DFT results

At the DFT-PBEsol level, a thin (110)-oriented layer of ZnCdPt2 (approx. thickness 8 Å, Li instead of the outermost Cd) shows a calculated band gap of 0.0 eV.
According to HSE06@PBE, Ge [P43212] has a calculated band gap of 0.8 eV.
At the RPBE level, GeSnO4 [C2] shows a calculated band gap of 2.8 eV.
At the hybrid DFT (HSE06) level, a (11-20)-oriented surface of boron monophosphide (BP) [R-3m] (thickness t = 9.7 Å) shows a calculated band gap of 1.1 eV. Measurements on bulk BP (phase not stated) find a band gap of 2.1 eV (approximate value).
At the DFT-PBE level, Sn2S3Te [Ima2] shows a calculated band gap of 0.0 eV.
According to DFT-PBE, the HfV2Si (110) surface [Fm-3m] (thickness t = 4.3 Å) (remark: doubtful) has a calculated band gap of 0.0 eV.
According to DFT-PBE, the brookite titania (010) surface (thickness t = 4.6 Å) has a calculated band gap of 3.3 eV. When bulk TiO2 (brookite, Pbca) is measured, the band gap is 3.2 eV (approximate).
At the HSE06@PBE level, a 2D form of γ-gallium(II) selenide (thickness of 3 layers) shows a calculated band gap of 2.1 eV. Experimentally, GaSe (R3m) has a band gap of 2.3 eV (film, doped, 3 layers, 77 K, Scanning tunnelling spectroscopy).
At the hybrid DFT (HSE06) level, the In4CdAs4S (11-20) surface [R3m] (thickness t = 6.5 Å) shows a calculated band gap of 1.2 eV.
At the HSEsol level, the Nb2AsP (010) surface [Pc] (thickness t = 4.8 Å) shows a calculated band gap of 0.0 eV.
According to HSE06@PBE, WMoSe3Te [P3m1] has a calculated band gap of 1.1 eV.
According to AM05, rocksalt cadmium(II) selenide has a calculated band gap of 0.0 eV. In the lab, CdSe (P63mc) shows a band gap of 1.7 eV (bulk).
At the LDA (VWN) level, B2 ruthenium monoaluminide [Pm-3m] shows a calculated band gap of 0.0 eV. Experiment gives it a band gap of 0 eV (metallic, no gap).
According to DFT-PBEsol, the half-Heusler PtTiGe (110) surface (thickness t = 6.3 Å) has a calculated band gap of 0.0 eV.
At the HSE06@PBE level, the wurtzite gallium(III) arsenide (11-20) surface [P63mc] (thickness t = 8.0 Å) shows a calculated band gap of 2.0 eV. In the lab, bulk GaAs (F-43m) shows a band gap of 1.42 eV (300 K).
According to DFT-PBE, the (110) surface of KHg2 [Imma] (11.2 Å film) has a calculated band gap of 0.0 eV. Measurements on bulk KHg2 (Imma) find a band gap of 0 eV (a metal, no gap).
According to DFT (LDA), the WZ indium(III) arsenide (11-20) surface (thickness t = 4.4 Å) has a calculated band gap of 1.8 eV. In the lab, InAs (wurtzite, P63mc) shows a band gap of 0.44 eV (nanostructure, 300 K, polarized photocurrent spectroscopy).
At the hybrid DFT (HSE06) level, zircon gadolinium orthovanadate shows a calculated band gap of 4.4 eV.
According to DFT-PBEsol, a thin (100)-oriented layer of SrBa4 (~11 Å thick ({210} of the parent cubic lattice), outermost Ba replaced by Cs) has a calculated band gap of 0.0 eV.
At the rVV10 level, HfSi2N4 [R3m] shows a calculated band gap of 2.4 eV.
According to PBE+D3, the CaSr2F6 (11-20) surface [P-3m1] (thickness t = 3.9 Å) (remark: doubtful: the pseudopotential, basis or grid may have caused an error) has a calculated band gap of 6.5 eV.
At the DFT (LDA) level, AlGa3N4 [Cm] shows a calculated band gap of 2.4 eV. In the lab, Al0.25Ga0.75N (alloy) shows an optical gap of 4.2 eV (film, nanostructure, 10 K, approximate absorption edge, waveguide layer in GaN quantum dot heterostructure, photoluminescence excitation).
At the PBE0@PBE level, a 2D form of CdTeMoO6 [P-421m] (thickness of 2 layers) shows a calculated band gap of 5.2 eV. Experiment gives bulk CdTeMoO6 (tetragonal, P-421m) a band gap of 3.59 eV.
At the PBE0@PBE level, a 2D form of GaAlCl6 [C2] (number of layers: 1) shows a calculated band gap of 6.1 eV.